Calculated properties

HISS predicts that the (101) surface of Sr5AgZn4 (#123) (7.5-Å-thick slab) has an electron work function of 3.01 eV.
AM05 predicts that the point defect Pt_Au in NbAu2 (#191) (3.12% Pt doping) (remark: doubtful: the cells may differ in a second way, such as a distortion that only some of them made, so their differences needn't come from the stated change) has an average DOS within approximately ±0.4 eV of the Fermi level of 0.371 states/eV per atom.
DFT-r2SCAN gives GeSiN2O (#9) a calculated min. direct gap of 4.473 eV.
DFT-r2SCAN predicts that a (010)-oriented film of SrNiF4 (ca. 7 Å thick, in the ordered crystal's own setting, outermost F sites occupied by Cl) has an electron affinity of 4.91 eV.
DFT-r2SCAN predicts that the neutral point defect Ga_As (next to 3 Al and 1 Ga) in GaAl7As4Sb4 (#146) (32-atom host supercell) has a calculated energy gap between occupied and unoccupied states of 0.000 eV.
MACE-MPA-0 (machine-learned potential) predicts that SrYGa4 (I-4m2) has a bulk modulus of 57 GPa.
DFT-r2SCAN gives the point defect Sb_Te (next to 3 Ba, 2 Ca and 1 Sr) in Ba2SrCaTe4 (#10) (1-in-16 replacement) a ΔE_sub of 2.58 eV.
r²SCAN+rVV10 predicts that the neutral point defect B_i in Mn3Fe3Ge2 (#187) (24-atom host supercell) has an average DOS within approximately ±0.4 eV of the Fermi level of 0.681 states/eV per atom, a spin polarization near E_F of -30.47 %, a net spin magnetisation per cell of 51.17 Bohr magnetons and a largest local spin magnetic moment μ_spin of 3.441 Bohr magnetons.
DFT-r2SCAN predicts that the point defect Zr_Ta in lutetium tantalate (#14) (1-in-8 replacement) has an a-axis length of 7.499 Å, a b of 5.232 Å, a cell parameter along the c axis of 7.491 Å, a ⟨d⟩ from the doped site to its 6 NNs of 2.092 Å and a per-atom volume change ΔV/V_0 of 0.227 %.
vdW-DF3-opt2 predicts that the (100) surface of orthorhombic calcium metagermanate perovskite (8.0-Å-thick slab) has a calculated min. direct gap of 1.908 eV.
SOGGA gives the point defect Sb_Te (site 2 of 2) in Hg4STe3 (#115) (8.33% Sb doping) (remark: doubtful) a net spin magnetisation per cell of 0.234 Bohr magnetons and a largest local spin magnetic moment μ_spin of 0.034 Bohr magnetons.
DFT-r2SCAN predicts that cobalt pyrophosphate (#14) (remark: not the ground state) has a largest local spin magnetic moment μ_spin of 2.656 Bohr magnetons.
DFT-PBEsol predicts that the (0001) surface of Sr2PtSn6 (#164) (12.0-Å-thick slab) has an electron work function of 4.38 eV.
MACE-MPA-0 (machine-learned potential) predicts that Fe5S4 (#87) has a bulk modulus of 78 GPa.
MACE-MPA-0 (machine-learned potential) predicts that MgZn6O7 (#160) has a formation energy from the elements of -1.74 eV/atom.
HISS predicts that the (11-20) surface of BaCo2F6 (#162) (5.3-Å-thick slab) has an electron affinity of 1.92 eV.
PBEsol+D3(BJ) gives the neutral point defect O_i in Cd2Zn5S5Se2 (#160) (42-atom host supercell) a calculated largest gap near E_F of 1.341 eV and a calculated energy gap between occupied and unoccupied states of 1.341 eV.
DFT-PBEsol predicts that the (110) surface of LaY5Al4 (P4/mmm) (10.0 Å film) has an electron work function of 3.33 eV.
DFT-HSE06 predicts that the neutral point defect V_Y in Y2HfP3 (#139) (relative to the pure elements, supercell of 30 atoms) (remark: doubtful: it includes the strain energy of another functional's geometry) has an E_form of 5.07 eV.
DFT-r2SCAN gives B19 TiAu (Pmma) an a-axis length of 4.603 Å, a b of 2.972 Å, a cell parameter along the c axis of 4.930 Å, a density of 12.05 g/cm3, a nearest-neighbor distance averaged over all atoms of 2.830 Å and an average nearest-neighbor distance around Ti (CN = 12) of 2.883 Å. In the lab, TiAu (Pmma) shows a = 4.622, b = 2.914, c = 4.897 Å (orthorhombic Pmma, 5 K, neutron powder diffraction, on the paper's own axes).
r²SCAN+SOC predicts that the (100) surface of ruthenium monoboride (#71) (7.2-Å-thick slab) has an electron work function of 4.80 eV.
DFT (LDA) gives Hf3ZrTi4As4 (#38) (remark: doubtful: it includes the strain energy of another functional's geometry) a formation energy from the elements of -1.00 eV/atom.
r²SCAN+SOC predicts that the (11-20) surface of Zr4C3P (R-3m) (6.7 Å film) (remark: doubtful: it includes the strain energy of another functional's geometry) has a surface energy σ of 2.68 J m⁻².
r²SCAN+rVV10 predicts that SrCaAl4Po8 (#89) has a reciprocal of the direction-averaged inverse hole effective mass of 0.201 m0.
CAM-B3LYP gives the point defect Fe_Ta in tantala (#65) (1-in-8 replacement) (remark: doubtful: the cell isn't fully relaxed) a calculated largest gap near E_F of 4.540 eV, a calculated energy gap between occupied and unoccupied states of 4.540 eV, a net spin magnetisation per cell of 3 Bohr magnetons and a largest local spin magnetic moment μ_spin of 2.264 Bohr magnetons. When undoped Ta2O5 (phase not stated) is measured, the band gap is 3.9 eV.
DFT-r2SCAN gives LaIrGa3 (#107) a formation energy from the elements of -0.76 eV/atom.
DFT-r2SCAN predicts that the (110) surface of YCuP (#109) (5.5-Å-thick slab) has a surface energy σ of 1.39 J m⁻².
DFT-PBEsol gives the (111) surface of vacancy-ordered double perovskite Rb2HfCl6 (Fm-3m) (11.7 Å film) an electron affinity of 2.77 eV.
DFT-HSE06 gives Al substituting for Si in Ba3Ge2Si2 (Immm) (1 in 10) (remark: doubtful: it includes the strain energy of another functional's geometry) a ΔE_sub of -0.29 eV.
DFT-HSE06 gives the point defect Hf_V in TaVO5 (#62) (1-in-4 replacement) (remark: doubtful: a hybrid seldom loses a moment, so this one has probably kept a false state from its start) a calculated largest gap near E_F of 2.262 eV, a calculated energy gap between occupied and unoccupied states of 0.000 eV, a net spin magnetisation per cell of 0.000 Bohr magnetons and a largest local spin magnetic moment μ_spin of 0.222 Bohr magnetons.
DFT-PBEsol predicts that the (100) surface of Hf2ZrNbN4 (#119) (6.7-Å-thick slab) has an average DOS within approximately ±0.2 eV of the Fermi level of 0.436 states/eV per atom.
DFT-r2SCAN predicts that the neutral point defect V_Ga (5-fold site) in Ba2AuGa3Ge4 (#115) (30-atom host supercell) has an average DOS within approximately ±0.4 eV of the Fermi level of 0.355 states/eV per atom.